Computed values

- KSmPdO3 (space group C2/m): DFT-r2SCAN elastic constant C$_{46}$ 2.9 GPa
- Ba$_{2}$GeN (space group Pnma): r²SCAN+rVV10 elastic constant C$_{44}$ 20.6 GPa, elastic constant C$_{55}$ 26.7 GPa, elastic constant C$_{66}$ 15.8 GPa
- GaPd$_{3}$Sr$_{4}$ (space group Pmm2): DFT-r2SCAN elastic constant C$_{44}$ 17.2 GPa, elastic constant C$_{55}$ 20.8 GPa, elastic constant C$_{66}$ 20.2 GPa
- Ag$_{2}$NiLa$_{2}$ (space group C2/m): DFT-r2SCAN elastic constant C$_{46}$ -3.9 GPa
- BiAuLi$_{2}$ (space group F$\bar{4}$3m): DFT-r2SCAN elastic constant C$_{11}$ 58.3 GPa, elastic constant C$_{12}$ 50.8 GPa, elastic constant C$_{44}$ 31.6 GPa
- RuUS$_{3}$ (space group Pnma): DFT-r2SCAN elastic constant C$_{44}$ 29.5 GPa, elastic constant C$_{55}$ 87.9 GPa, elastic constant C$_{66}$ 67.8 GPa
- CuAu-ordered GaInP$_{2}$ (space group P$\bar{4}$m2): DFT-r2SCAN elastic constant C$_{11}$ 142 GPa, elastic constant C$_{12}$ 29.1 GPa, elastic constant C$_{13}$ 57.1 GPa, elastic constant C$_{33}$ 119 GPa, elastic constant C$_{44}$ 55.9 GPa, elastic constant C$_{66}$ 29.2 GPa
- LiTaO$_{3}$ (lithium tantalate) (space group Pnma): DFT-r2SCAN elastic constant C$_{44}$ 70.1 GPa, elastic constant C$_{55}$ 148 GPa, elastic constant C$_{66}$ 41.7 GPa
- Ni3Ir (space group Cmmm): DFT-r2SCAN elastic constant C$_{44}$ 164 GPa, elastic constant C$_{55}$ 86.0 GPa, elastic constant C$_{66}$ 165 GPa
- C$_{8}$H$_{6}$BrIN$_{2}$O$_{3}$ (space group P$\bar{1}$): r²SCAN+rVV10 elastic constant C$_{45}$ -3.1 GPa, elastic constant C$_{46}$ 0.6 GPa, elastic constant C$_{56}$ -1.5 GPa
- C14 Laves phase Zn$_{2}$Mg: DFT-r2SCAN elastic constant C$_{11}$ 136 GPa, elastic constant C$_{12}$ 57.2 GPa, elastic constant C$_{13}$ 35.0 GPa, elastic constant C$_{33}$ 155 GPa, elastic constant C$_{44}$ 38.3 GPa; vs experimental value: C11 = 107.3 GPa (single crystal, single-crystal measurement), C12 = 45.45 GPa, C13 = 27.4 GPa (single crystal, single-crystal measurement), C33 = 126.4 GPa (single crystal, single-crystal measurement), C44 = 27.7 GPa (single crystal, single-crystal measurement)
- Co$_{2}$NiO$_{6}$ (space group C2/m): r²SCAN+U+rVV10 elastic constant C$_{46}$ 59.2 GPa
- monoclinic sulfur hexafluoride: r²SCAN+rVV10 elastic constant C$_{46}$ -1.5 GPa
- Zn$_{2}$Au$_{2}$MgCa (space group P$\bar{3}$m1): DFT-r2SCAN elastic constant C$_{11}$ 146 GPa, elastic constant C$_{12}$ 74.7 GPa, elastic constant C$_{13}$ 42.0 GPa, elastic constant C$_{33}$ 70.5 GPa, elastic constant C$_{44}$ 24.1 GPa, elastic constant C$_{14}$ 0.8 GPa
- IrSc$_{2}$Ge (space group P2$_{1}$/m): DFT-r2SCAN elastic constant C$_{46}$ 0.1 GPa
- Ir$_{2}$MgCa$_{2}$ (space group Immm): DFT-r2SCAN elastic constant C$_{11}$ 135 GPa, elastic constant C$_{12}$ 89.2 GPa, elastic constant C$_{13}$ 35.7 GPa, elastic constant C$_{22}$ 137 GPa, elastic constant C$_{23}$ 60.6 GPa, elastic constant C$_{33}$ 109 GPa